crystal; symmetry; theory; volume [Å³ per atom]; measured
In; P63/mmc; DFT-LDA; 24.8; In (I4/mmm): volume 26.02 Å³/atom (diffraction)